Formula; Symmetry; Method; Volume per atom [Å³/atom]; measured
anhydrite (calcium sulfate); -; optB88-vdW; 12.8; volume = 12.73 Å³/atom (diffraction)
TbIrCoP2; #154; PBE; 16.5; -